Calculations on Mn3O2S in No. 9 with PBE yield a theoretical least direct gap of 0.99 eV.

With PBEsol+DMFT at 600 K, paramagnetic, we obtain for Cs2CrSnCl6 in No. 15 a largest instantaneous local moment along one axis by DMFT of 3.99 μB and a paramagnet's largest lasting local moment along one axis by DMFT of 3.9 μB.

With r2SCAN, we obtain for Ta3B4C in No. 166 a volume of 9.6 Å³ per atom.

Calculations on KCuHfS3 in No. 63 with r2SCAN yield an energy of formation of -1.48 eV per atom.

Calculations on Na2La2ZnO5 in P3m1 with HSE06 yield a net moment of 0.00 μB per atom.

Calculations on K2ZnSi in No. 63 with r2SCAN yield a volume of 30.5 Å³ per atom.

With r²SCAN+U, we obtain for Na2MnOF4 in No. 71 a largest atomic moment of 2.34 μB, a magnetisation of 0.00 T and a lead of parallel spins over the best other order of -126 meV per magnetic atom.

With r²SCAN+rVV10, we obtain for Rb2Pb2Se3 in C2/c an energy of formation of -0.92 eV per atom.

With PBE, we obtain for Ge2SiO6 in No. 43 a theoretical band gap of 4.14 eV.

With r2SCAN, we obtain for CrRuO4 in No. 109 a density of 5.98 g/cm³, a cohesive energy of 5.21 eV/atom and a states at Fermi level of 0.39 per eV per atom.

Calculations on Ru4Pt4Sb in No. 65 with r2SCAN yield a bulk modulus of 235 GPa.

With HSEsol, we obtain for CsCu2I3 in Cmcm a net moment of 0.00 μB per atom.

With PBE, we obtain for LiMgRhPd in No. 216 a net moment of 0.00 μB per atom.

With PBE, we obtain for TiMn2 in No. 227 a largest atomic moment of 0.68 μB, a magnetisation of 0.36 T, a size of the spin polarisation at Fermi level of 25 % and a lead of parallel spins over the best other order of 13 meV per magnetic atom.

With r²SCAN+rVV10, we obtain for Cs3KHgSe3 in No. 159 a net moment of 0.00 μB per atom.

Calculations on CaPm2Al2O7 in No. 139 with r2SCAN yield a volume of 11.3 Å³ per atom.

Calculations on TlAsO2 in No. 9 with HSE06+D3 yield a theoretical band gap of 3.07 eV.

Calculations on CrWCl6 in No. 8 with r2SCAN yield an energy of formation of -1.25 eV per atom.

Calculations on SrB8O7N4 in P1 with r2SCAN yield a net moment of 0.00 μB per atom.

With PBE, we obtain for Rh2CoSb in I4/mmm a net moment of 0.52 μB per atom. Experimentally, Rh2CoSb (I4/mmm) has a saturation moment per atom of 0.65 μB (tetragonal D0_22 Heusler, single crystal, 2 K, magnetometry).

Calculations on CsCu3Se2 in No. 166 with r2SCAN yield an energy of formation of -0.51 eV per atom.

Calculations on Cs3BAs2 in No. 15 with HSE06 yield a theoretical least direct gap of 2.39 eV.

With PBE linear response, mean field, we obtain for CsCu2F7 in P4/mmm (transition: Néel) a mean-field Néel temperature by linear response of 811 K.

With HSE06, we obtain for RbFeO2 in No. 122 a net moment of 0.00 μB per atom.